Relaxed structures from a DFT study of In on Si's site in ZrSiO4 (I41/amd)

They can include metastable forms and reference structures, such as a clean host or a free molecule. Learned potentials proposed many of the starting structures, and made any amorphous part.

A periodic cell (InO168Si41Zr42, atomic moments summing to 0.8 μB), relaxed in r2SCAN with forces of up to 0.17 eV/Å left:
252
Lattice="-13.2452 0 5.988 -6.6226 -13.2452 0 3.3113 3.3113 14.9701" pbc="T T T"
O -4.543 -8.254 0.304
Si -3.315 -4.971 0.748
O -6.592 -12.829 1.026
O -9.926 -12.815 1.823
O -3.332 -6.197 1.817
O -3.305 -3.749 1.819
Si -6.625 -4.935 2.245
In -6.382 -11.158 2.314
Zr -3.308 -1.645 2.254
O -5.437 -8.408 2.634
O -1.204 -1.623 2.649
O -7.857 -8.279 2.654
O -5.399 -1.649 2.676
O -12.039 -11.585 3.331
O -7.843 -4.958 3.318
O -5.404 -4.95 3.312
O -7.901 -11.652 3.532
Si -6.642 -8.289 3.729
Zr -9.937 -4.973 3.745
Zr -3.316 -4.972 3.736
Si -6.619 -1.653 3.748
Zr -9.896 -11.596 3.787
O -9.948 -9.496 4.167
O -9.942 -7.057 4.171
O -3.352 -7.072 4.156
O -9.937 -2.875 4.17
O -3.298 -2.883 4.165
O -3.327 -0.451 4.177
O -13.258 -9.508 4.818
O -6.623 -9.523 4.793
O -13.252 -7.076 4.815
O -6.606 -7.066 4.79
O -6.621 -2.877 4.812
O -6.633 -0.437 4.823
O -0.03 -0.494 4.885
Zr -13.253 -11.596 5.245
Si -9.942 -8.281 5.239
Zr -13.247 -4.998 5.236
Zr -6.628 -4.969 5.23
Si -9.937 -1.657 5.243
Si -3.313 -1.668 5.246
Zr -6.621 -11.648 5.323
O -17.854 -11.636 5.727
O -15.384 -11.569 5.677
O -11.178 -11.589 5.688
O -11.161 -4.97 5.667
O -8.721 -4.97 5.661
O -4.537 -4.966 5.652
O -2.096 -4.976 5.651
O -8.73 -11.594 5.758
O -15.353 -8.317 6.317
O -11.16 -8.284 6.315
O -8.718 -8.283 6.308
O -4.534 -8.297 6.32
O -11.162 -1.655 6.312
O -8.719 -1.662 6.315
O -4.538 -1.665 6.311
O -2.101 -1.67 6.326
Zr -13.251 -8.299 6.736
Zr -6.629 -8.296 6.728
Si -9.939 -4.968 6.736
Si -3.316 -4.968 6.72
Zr -13.246 -1.725 6.706
Zr -6.626 -1.663 6.739
Si -16.59 -11.615 6.764
Si -9.972 -11.587 6.773
O -6.638 -6.198 7.141
O -6.635 -3.758 7.147
O -13.249 -10.381 7.166
O -6.633 -10.37 7.19
O -13.255 -6.214 7.157
O -13.248 -3.777 7.164
O -6.633 0.43 7.165
O -0.002 0.417 7.209
O -16.684 -10.396 7.839
O -9.968 -10.365 7.84
O -9.939 -6.19 7.804
O -3.318 -6.186 7.789
O -9.945 -3.748 7.807
O -3.318 -3.746 7.792
O -9.921 0.412 7.828
O -3.346 0.436 7.839
Si -13.234 -11.599 8.24
Zr -16.572 -8.294 8.232
Zr -9.941 -8.279 8.237
Zr -3.312 -8.275 8.232
Si -13.251 -5 8.233
Si -6.638 -4.979 8.215
Zr -3.312 -1.644 8.233
Zr -9.929 -1.656 8.251
Si 0.009 1.655 8.259
O -14.482 -8.301 8.658
O -12.039 -8.288 8.658
O -7.849 -8.278 8.652
O -5.407 -8.279 8.656
O -7.839 -1.669 8.653
O -5.406 -1.65 8.654
O -1.217 -1.665 8.663
O -12.024 -1.638 8.662
O -14.443 -11.585 9.316
O -12.015 -11.595 9.313
O -14.475 -4.996 9.294
O -12.031 -4.994 9.299
O -7.854 -4.972 9.293
O -5.415 -4.978 9.276
O -1.214 1.655 9.325
O 1.238 1.663 9.315
O -18.477 -11.833 9.668
Zr -9.927 -11.581 9.743
Si -13.258 -8.292 9.729
Si -6.63 -8.279 9.724
Zr -9.941 -4.973 9.727
Zr -3.317 -4.941 9.683
Si -13.244 -1.651 9.735
Si -6.623 -1.653 9.728
Si 0.004 -1.655 9.732
Zr -16.499 -11.617 9.854
O -3.308 -7.034 10.137
O -3.32 -2.846 10.128
O -16.542 -9.505 10.17
O -9.935 -9.493 10.166
O -9.945 -7.059 10.153
O -9.945 -2.894 10.165
O -9.857 -0.468 10.186
O -3.305 -0.417 10.16
O -13.249 -9.506 10.808
O -6.634 -9.496 10.801
O -13.261 -7.069 10.796
O -6.637 -7.057 10.793
O -13.251 -2.903 10.774
O -6.628 -2.874 10.794
O -6.627 -0.436 10.805
O 0.008 -0.436 10.805
Si -16.564 -8.282 11.231
Si -9.945 -8.272 11.232
Si -3.313 -8.257 11.197
Zr -13.247 -4.978 11.217
Zr -6.634 -4.963 11.205
Si -9.922 -1.684 11.248
Si -3.31 -1.641 11.22
Zr -6.593 1.651 11.235
Zr 0.008 1.655 11.23
O -11.159 -4.975 11.649
O -8.723 -4.976 11.647
O -4.543 -4.876 11.579
O -2.086 -4.859 11.572
O -15.293 -11.6 11.703
O 2.098 1.64 11.652
O -4.519 1.669 11.662
O -2.081 1.668 11.661
O -17.747 -11.574 11.824
O -15.341 -8.267 12.299
O -11.162 -8.275 12.304
O -8.725 -8.266 12.304
O -4.55 -8.26 12.251
O -11.146 -1.66 12.314
O -8.708 -1.688 12.324
O -4.529 -1.634 12.292
O -2.089 -1.641 12.291
Si -3.311 -4.875 12.625
Zr -13.249 -8.284 12.725
Zr -6.65 -8.281 12.715
Si -9.94 -4.971 12.722
Zr -13.246 -1.677 12.732
Zr -6.621 -1.658 12.726
Zr 0.001 -1.659 12.724
Si -3.297 1.678 12.73
Si -9.871 1.654 12.804
O -6.631 -10.376 13.14
O -13.236 -6.196 13.138
O -6.61 -6.186 13.139
O -13.239 -3.759 13.134
O -6.657 -3.746 13.124
O -13.229 -10.372 13.161
O -6.6 0.433 13.161
O 0.006 0.431 13.153
O -3.288 -6.134 13.596
O -3.316 -3.686 13.739
O -9.923 -10.353 13.803
O -9.943 -6.189 13.796
O -9.938 -3.757 13.799
O -3.3 0.458 13.799
O -16.467 -10.365 13.858
O -9.858 0.426 13.859
Zr -3.371 -8.214 14.098
Zr -9.941 -8.268 14.233
Si -13.239 -4.977 14.207
Si -6.647 -4.957 14.202
Zr -9.926 -1.667 14.239
Zr -3.311 -1.606 14.214
Si -6.603 1.654 14.232
Si 0.003 1.656 14.219
O -14.464 -8.273 14.646
O -5.434 -8.348 14.602
O -5.396 -1.659 14.648
O -1.221 -1.648 14.643
O -12.028 -8.28 14.651
O -7.854 -8.267 14.659
O -12.02 -1.665 14.652
O -7.834 -1.665 14.657
O -14.463 -4.973 15.265
O -12.028 -4.97 15.289
O -7.856 -4.985 15.286
O -5.428 -4.879 15.26
O -7.812 1.651 15.317
O -5.382 1.661 15.301
O -1.211 1.662 15.298
O 1.229 1.657 15.285
Zr -3.34 -4.872 15.586
Si -13.248 -8.279 15.721
Si -6.62 -8.288 15.72
O -3.549 -6.867 15.726
Zr -9.938 -4.974 15.719
Si -6.614 -1.66 15.724
Zr -9.911 1.65 15.743
Zr -3.301 1.679 15.728
O -16.556 -9.489 16.144
O -9.932 -2.888 16.149
O -3.303 -2.833 16.138
O -3.314 -0.403 16.147
O -9.942 -9.49 16.156
O -9.95 -7.057 16.152
O -9.934 -0.448 16.163
O -13.245 -9.496 16.798
O -13.249 -7.058 16.791
O -6.572 -7.058 16.777
O -13.236 -2.873 16.792
O -6.625 -2.876 16.801
O -6.609 -0.439 16.796
Si -9.94 -8.273 17.231
Zr -13.247 -4.964 17.197
Zr -6.623 -4.974 17.21
Si -9.934 -1.671 17.223
Zr -6.611 1.652 17.219
O -11.16 -4.979 17.642
O -8.717 -4.978 17.64
O -8.705 1.634 17.638
O -4.528 1.665 17.648
O -15.338 -8.268 18.259
O -11.171 -8.278 18.298
O -11.152 -1.674 18.297
O -8.716 -1.674 18.296
Zr -13.254 -8.283 18.71
Si -9.938 -4.982 18.71
Si -9.927 1.642 18.707
O -13.285 -6.195 19.133
O -13.234 -3.752 19.132
O -6.629 2.879 19.146
O -9.929 2.871 19.748
O -9.929 0.417 19.781
Si -13.253 -4.973 20.201
O -12.025 -1.668 20.639

A periodic cell (InO168Si41Zr42, charge +2, atomic moments summing to 0.8 μB), relaxed in r2SCAN:
252
Lattice="-13.2452 0 5.988 -6.6226 -13.2452 0 3.3113 3.3113 14.9701" pbc="T T T"
O -4.559 -8.308 0.34
O -6.978 -10.207 0.848
Si -3.308 -4.961 0.75
O -10.01 -12.807 1.829
O -3.328 -6.192 1.819
O -3.297 -3.75 1.83
O -7.341 -12.355 2.124
In -5.572 -10.689 2.1
Si -6.615 -4.933 2.25
Zr -3.327 -1.657 2.254
O -7.856 -8.217 2.632
O -5.43 -8.514 2.656
O -1.203 -1.681 2.67
O -5.406 -1.649 2.681
O -7.814 -11.853 3.266
O -12.052 -11.579 3.336
O -7.832 -4.959 3.322
O -5.394 -4.952 3.318
Zr -10.008 -11.596 3.728
Si -6.675 -8.302 3.732
Zr -9.927 -4.964 3.754
Zr -3.31 -4.955 3.752
Si -6.623 -1.649 3.756
O -9.912 -9.504 4.144
O -9.941 -7.062 4.163
O -3.336 -7.079 4.152
O -9.938 -2.857 4.186
O -3.305 -2.872 4.168
O -3.307 -0.439 4.161
O -6.682 -9.572 4.746
O -13.258 -9.515 4.821
O -13.244 -7.081 4.823
O -6.575 -7.088 4.788
O -6.617 -2.872 4.821
O -6.624 -0.427 4.827
O -0.021 -0.466 4.867
Si -9.922 -8.287 5.226
Zr -13.236 -4.998 5.229
Zr -6.619 -4.968 5.232
Si -3.3 -1.653 5.244
Zr -13.247 -11.599 5.262
Zr -6.498 -11.644 5.308
Si -9.941 -1.643 5.265
O -15.417 -11.584 5.64
O -8.676 -11.591 5.576
O -11.138 -11.586 5.663
O -11.154 -4.968 5.674
O -8.712 -4.973 5.661
O -4.526 -4.966 5.654
O -2.088 -4.968 5.652
O -17.997 -11.655 6.025
O -15.354 -8.308 6.329
O -11.141 -8.305 6.3
O -8.694 -8.277 6.29
O -4.529 -8.318 6.309
O -8.714 -1.657 6.327
O -2.078 -1.668 6.312
O -11.157 -1.644 6.35
O -4.524 -1.644 6.309
Si -9.868 -11.586 6.693
Zr -13.224 -8.3 6.727
Zr -6.613 -8.29 6.739
Si -9.928 -4.976 6.739
Si -3.306 -4.961 6.725
Zr -6.612 -1.665 6.743
Si -16.539 -11.678 6.78
Zr -13.244 -1.802 6.785
O -6.626 -6.198 7.138
O -6.625 -3.757 7.146
O -13.254 -10.385 7.16
O -6.577 -10.374 7.175
O -13.242 -6.219 7.157
O -13.233 -3.793 7.169
O -6.628 0.44 7.163
O 0.049 0.431 7.198
O -16.634 -10.406 7.84
O -9.865 -10.371 7.774
O -9.927 -6.202 7.801
O -3.309 -6.181 7.793
O -9.936 -3.757 7.813
O -3.306 -3.736 7.792
O -3.243 0.445 7.774
O -9.821 0.4 7.88
Si -13.2 -11.596 8.246
Zr -9.913 -8.288 8.221
Zr -3.294 -8.265 8.242
Zr -16.489 -8.232 8.245
Si -13.241 -5.023 8.247
Si -6.628 -4.979 8.215
Zr -3.294 -1.635 8.224
Zr -9.901 -1.683 8.265
Si 0.059 1.66 8.263
O -12.013 -8.303 8.647
O -7.823 -8.284 8.645
O -12.036 -1.586 8.647
O -14.447 -8.296 8.66
O -5.384 -8.273 8.662
O -7.821 -1.67 8.662
O -1.199 -1.652 8.666
O -5.388 -1.634 8.651
O -14.398 -11.576 9.34
O -11.964 -11.591 9.289
O -14.469 -4.997 9.298
O -12.02 -4.995 9.303
O -7.845 -4.972 9.292
O -5.406 -4.974 9.276
O -1.168 1.662 9.32
O 1.274 1.669 9.343
O -18.445 -11.788 9.639
Zr -9.877 -11.581 9.708
Si -13.218 -8.295 9.735
Si -6.61 -8.276 9.727
Zr -9.93 -4.99 9.732
Zr -3.313 -4.926 9.684
Si -6.599 -1.646 9.734
Si 0.018 -1.645 9.744
Si -13.236 -1.652 9.751
Zr -16.413 -11.67 9.929
O -9.917 -9.501 10.142
O -9.932 -7.07 10.145
O -3.306 -2.836 10.134
O -3.29 -0.406 10.14
O -16.518 -9.518 10.162
O -3.274 -7.015 10.154
O -9.945 -2.904 10.168
O -9.858 -0.488 10.212
O -13.223 -9.509 10.811
O -6.612 -9.489 10.809
O -13.235 -7.068 10.794
O -6.628 -7.053 10.793
O -13.212 -2.894 10.789
O -6.608 -2.866 10.797
O -6.607 -0.426 10.809
O 0.03 -0.428 10.82
Si -16.551 -8.295 11.23
Si -9.937 -8.285 11.219
Si -3.283 -8.23 11.218
Zr -13.235 -4.978 11.228
Zr -6.631 -4.957 11.201
Si -3.299 -1.622 11.216
Si -9.913 -1.71 11.27
Zr -6.536 1.654 11.255
Zr 0.032 1.661 11.253
O -8.717 -4.974 11.648
O -4.541 -4.873 11.583
O -2.082 -4.858 11.587
O -15.248 -11.61 11.745
O -11.152 -4.976 11.652
O -4.484 1.675 11.653
O -2.053 1.67 11.654
O 2.116 1.744 11.736
O -17.683 -11.598 11.829
O -15.332 -8.27 12.3
O -11.152 -8.284 12.294
O -8.719 -8.276 12.293
O -4.53 -8.226 12.268
O -11.137 -1.664 12.33
O -8.696 -1.694 12.336
O -4.517 -1.613 12.292
O -2.079 -1.62 12.292
Si -3.313 -4.845 12.624
Zr -13.237 -8.282 12.725
Zr -6.657 -8.28 12.707
Si -9.934 -4.967 12.726
Zr -13.232 -1.674 12.748
Zr -6.609 -1.651 12.733
Zr 0.006 -1.656 12.735
Si -3.268 1.688 12.725
Si -9.826 1.651 12.85
O -13.234 -6.191 13.141
O -6.611 -6.184 13.14
O -13.234 -3.754 13.142
O -6.663 -3.74 13.122
O -13.215 -10.368 13.177
O -6.635 -10.369 13.159
O -6.58 0.438 13.179
O 0.036 0.434 13.171
O -3.302 -6.089 13.636
O -3.326 -3.664 13.742
O -9.904 -10.347 13.803
O -9.938 -6.186 13.798
O -9.933 -3.752 13.805
O -3.286 0.471 13.8
O -16.454 -10.359 13.885
O -9.836 0.427 13.897
Zr -3.417 -8.116 14.111
Zr -9.933 -8.264 14.219
Si -13.238 -4.972 14.214
Si -6.673 -4.952 14.193
Zr -3.301 -1.581 14.213
Si 0.015 1.66 14.235
Zr -9.913 -1.66 14.259
Si -6.596 1.658 14.252
O -5.431 -8.371 14.603
O -14.452 -8.267 14.646
O -12.014 -8.272 14.648
O -7.848 -8.246 14.646
O -1.212 -1.642 14.647
O -12.005 -1.656 14.667
O -7.823 -1.651 14.667
O -5.383 -1.655 14.66
O -14.459 -4.964 15.276
O -12.027 -4.964 15.297
O -7.867 -4.981 15.291
O -5.45 -4.874 15.25
O -1.205 1.647 15.307
O -7.805 1.658 15.349
O -5.376 1.666 15.32
O 1.232 1.674 15.322
Zr -3.405 -4.842 15.569
Si -13.234 -8.271 15.712
Si -6.623 -8.289 15.712
Zr -9.946 -4.963 15.72
Si -6.605 -1.645 15.733
Zr -3.301 1.683 15.729
Zr -9.894 1.675 15.803
O -3.276 -2.84 16.148
O -16.523 -9.462 16.168
O -9.93 -9.486 16.152
O -9.941 -7.048 16.151
O -9.924 -2.871 16.161
O -9.924 -0.416 16.207
O -3.309 -0.403 16.151
O -13.231 -9.482 16.802
O -13.238 -7.054 16.791
O -6.57 -7.068 16.786
O -13.23 -2.865 16.806
O -6.622 -2.864 16.806
O -6.608 -0.428 16.813
Si -9.945 -8.267 17.214
Zr -6.639 -4.955 17.203
Zr -13.246 -4.948 17.204
Si -9.926 -1.657 17.24
Zr -6.612 1.657 17.245
O -8.719 -4.982 17.646
O -11.165 -4.975 17.653
O -8.703 1.74 17.73
O -4.535 1.68 17.664
O -11.159 -8.273 18.293
O -15.331 -8.245 18.325
O -11.143 -1.672 18.317
O -8.709 -1.664 18.315
Zr -13.215 -8.274 18.66
Si -9.94 -4.984 18.714
Si -9.922 1.743 18.814
O -13.304 -6.216 19.155
O -13.253 -3.763 19.155
O -6.649 2.914 19.186
O -9.925 0.461 19.827
O -9.94 2.927 19.972
Si -13.27 -4.988 20.221
O -12.011 -1.666 20.654

A periodic cell (InO168Si41Zr42, charge -3), relaxed in r2SCAN:
252
Lattice="-13.2452 0 5.988 -6.6226 -13.2452 0 3.3113 3.3113 14.9701" pbc="T T T"
O -4.51 -8.256 0.274
Si -3.299 -4.953 0.739
O -6.77 -12.925 0.937
O -6.5 -10.36 1.008
O -9.907 -12.824 1.81
O -3.265 -6.167 1.811
O -3.315 -3.739 1.814
Si -6.62 -5.003 2.23
Zr -3.293 -1.642 2.244
In -5.966 -11.813 2.475
O -5.38 -8.071 2.579
O -7.759 -8.448 2.684
O -5.398 -1.671 2.665
O -1.227 -1.664 2.673
O -12.017 -11.609 3.326
O -7.829 -5.021 3.323
O -5.392 -4.987 3.294
O -7.864 -11.588 3.49
Zr -9.921 -4.987 3.742
Zr -3.31 -4.963 3.734
Si -6.613 -1.698 3.744
Zr -9.818 -11.589 3.79
Si -6.491 -8.603 3.797
O -5.57 -10.041 3.913
O -9.956 -9.491 4.231
O -9.906 -7.065 4.17
O -3.321 -7.021 4.192
O -9.926 -2.895 4.158
O -3.31 -2.883 4.175
O -3.327 -0.449 4.172
O -13.246 -9.509 4.81
O -6.468 -7.179 4.796
O -13.242 -7.064 4.805
O -6.61 -2.925 4.803
O -6.624 -0.472 4.812
O -0.014 -0.433 4.845
O -7.324 -9.36 5.117
Zr -13.223 -11.606 5.221
Zr -6.692 -11.395 5.249
Zr -6.602 -5.084 5.206
Zr -13.235 -4.98 5.245
Si -9.921 -1.67 5.227
Si -3.315 -1.661 5.243
Si -9.944 -8.255 5.281
O -17.728 -11.649 5.641
O -15.306 -11.55 5.641
O -11.187 -11.595 5.705
O -11.138 -4.975 5.66
O -8.703 -4.994 5.674
O -4.528 -4.96 5.66
O -2.086 -4.956 5.672
O -8.752 -11.631 5.781
O -15.327 -8.281 6.29
O -11.204 -8.276 6.315
O -4.528 -8.346 6.311
O -11.138 -1.656 6.292
O -8.698 -1.682 6.291
O -4.532 -1.662 6.319
O -2.104 -1.659 6.325
O -8.841 -8.055 6.461
Si -16.515 -11.593 6.721
Zr -13.262 -8.291 6.745
Zr -6.704 -8.263 6.744
Si -9.927 -4.956 6.745
Si -3.313 -4.966 6.734
Zr -6.624 -1.682 6.726
Zr -13.255 -1.63 6.663
Si -9.99 -11.586 6.791
O -13.238 -3.768 7.148
O -13.263 -10.378 7.174
O -6.59 -10.343 7.244
O -13.238 -6.195 7.163
O -6.629 -6.179 7.153
O -6.614 -3.751 7.155
O -6.632 0.418 7.166
O -0.004 0.433 7.199
O -16.587 -10.365 7.793
O -9.976 -10.353 7.85
O -3.324 -6.188 7.804
O -3.315 -3.751 7.811
O -9.921 -3.722 7.801
O -9.801 0.416 7.759
O -9.993 -6.135 7.862
O -3.374 0.441 7.865
Si -13.275 -11.605 8.237
Zr -3.334 -8.292 8.231
Zr -16.6 -8.247 8.218
Si -13.244 -4.968 8.23
Si -6.626 -4.96 8.227
Zr -3.313 -1.653 8.24
Zr -9.933 -1.625 8.229
Zr -9.969 -8.243 8.27
Si -0.006 1.647 8.256
O -14.464 -8.238 8.637
O -12.027 -1.618 8.646
O -12.039 -8.275 8.682
O -7.862 -8.263 8.702
O -5.398 -8.257 8.689
O -7.837 -1.681 8.653
O -5.399 -1.667 8.665
O -1.224 -1.652 8.66
O -14.486 -11.6 9.318
O -12.053 -11.589 9.318
O -14.462 -4.963 9.307
O -12.032 -4.955 9.317
O -7.844 -4.966 9.303
O -5.406 -4.974 9.299
O 1.21 1.633 9.332
O -1.234 1.654 9.325
Zr -16.622 -11.492 9.746
Si -13.274 -8.265 9.735
Si -6.623 -8.276 9.745
Zr -3.306 -4.975 9.72
Zr -9.94 -4.94 9.734
Si -6.624 -1.662 9.727
Si 0.001 -1.657 9.72
Si -13.249 -1.623 9.728
Zr -9.956 -11.581 9.754
O -3.306 -2.874 10.147
O -9.915 -0.414 10.142
O -9.942 -9.492 10.189
O -16.334 -9.434 10.152
O -3.302 -7.065 10.152
O -9.942 -7.042 10.184
O -9.936 -2.859 10.156
O -3.312 -0.435 10.171
O -13.265 -9.483 10.812
O -6.626 -9.503 10.81
O -6.629 -7.056 10.818
O -13.259 -7.047 10.81
O -13.236 -2.866 10.787
O -6.625 -2.878 10.804
O -6.625 -0.442 10.799
O -0.004 -0.444 10.8
Zr -13.28 -11.586 11.216
Si -16.542 -8.256 11.237
Si -9.934 -8.268 11.249
Si -3.305 -8.287 11.231
Zr -6.615 -4.97 11.228
Zr -13.246 -4.944 11.226
Si -3.308 -1.662 11.23
Si -9.929 -1.624 11.216
Zr -0.007 1.653 11.228
O -17.79 -11.63 11.642
O -4.524 -4.94 11.616
O -2.08 -4.946 11.618
O -15.34 -11.592 11.684
O -11.15 -4.958 11.659
O -8.71 -4.959 11.654
O -4.548 1.65 11.659
O -2.105 1.65 11.663
O -11.157 -8.269 12.315
O -8.713 -8.275 12.319
O -4.543 -8.286 12.274
O -15.339 -8.225 12.336
O -11.14 -1.65 12.3
O -4.533 -1.663 12.293
O -2.084 -1.665 12.294
O -8.71 -1.648 12.296
Zr -13.252 -8.268 12.73
Zr -6.608 -8.274 12.739
Si -9.927 -4.969 12.728
Si -3.303 -4.956 12.695
Zr -6.621 -1.657 12.722
Zr 0.005 -1.661 12.711
Zr -13.243 -1.608 12.698
Si -9.96 1.638 12.72
Si -3.328 1.645 12.732
O -13.242 -10.366 13.149
O -6.624 -10.379 13.146
O -13.229 -6.175 13.149
O -6.619 -6.174 13.143
O -13.233 -3.731 13.141
O -6.624 0.433 13.142
O -0.021 0.429 13.133
O -6.611 -3.746 13.153
O -3.318 -6.196 13.706
O -16.578 -10.39 13.801
O -9.947 -10.376 13.797
O -9.926 -6.191 13.797
O -9.921 -3.752 13.799
O -3.304 -3.736 13.756
O -9.946 0.424 13.803
O -3.321 0.424 13.801
Zr -9.926 -8.287 14.234
Si -6.607 -4.965 14.232
Si -13.227 -4.95 14.213
Zr -9.935 -1.667 14.217
Zr -3.312 -1.688 14.231
Si -0.015 1.643 14.213
Si -6.62 1.653 14.211
Zr -3.318 -8.283 14.261
O -14.467 -8.286 14.649
O -12.025 -8.281 14.646
O -5.437 -8.241 14.611
O -12.019 -1.657 14.646
O -1.209 -1.656 14.639
O -5.412 -1.649 14.63
O -7.847 -8.281 14.671
O -7.842 -1.674 14.65
O -14.453 -4.963 15.277
O -12.009 -4.961 15.289
O -7.83 -4.976 15.294
O -5.392 -4.967 15.301
O -7.84 1.645 15.277
O -5.404 1.647 15.288
O 1.201 1.6 15.272
O -1.235 1.656 15.281
Si -13.246 -8.287 15.716
Si -6.606 -8.276 15.734
Zr -3.28 -5.064 15.73
Zr -9.897 -4.981 15.73
Si -6.616 -1.679 15.717
Zr -9.939 1.64 15.705
Zr -3.307 1.638 15.723
O -16.552 -9.512 16.144
O -9.932 -9.511 16.141
O -9.927 -7.075 16.145
O -9.927 -2.892 16.14
O -3.352 -2.862 16.092
O -9.923 -0.459 16.133
O -3.314 -0.439 16.158
O -13.241 -9.513 16.778
O -13.238 -7.063 16.779
O -6.614 -7.063 16.81
O -13.238 -2.88 16.776
O -6.598 -2.896 16.791
O -6.608 -0.457 16.787
Si -9.913 -8.296 17.223
Zr -13.229 -4.973 17.198
Si -9.924 -1.673 17.212
Zr -6.613 1.64 17.203
Zr -6.52 -5.004 17.253
O -11.128 -4.979 17.632
O -8.683 -4.977 17.642
O -11.155 1.598 17.607
O -8.703 1.593 17.593
O -4.523 1.63 17.637
O -15.314 -8.285 18.263
O -11.153 -8.299 18.271
O -11.148 -1.668 18.276
O -8.701 -1.679 18.279
Zr -13.245 -8.29 18.708
Si -9.905 -4.979 18.709
Si -9.924 1.61 18.663
O -13.231 -6.187 19.109
O -13.214 -3.75 19.107
O -6.599 2.851 19.112
O -9.922 0.398 19.743
O -9.915 2.85 19.666
Si -13.225 -4.968 20.182
O -12.02 -1.648 20.617
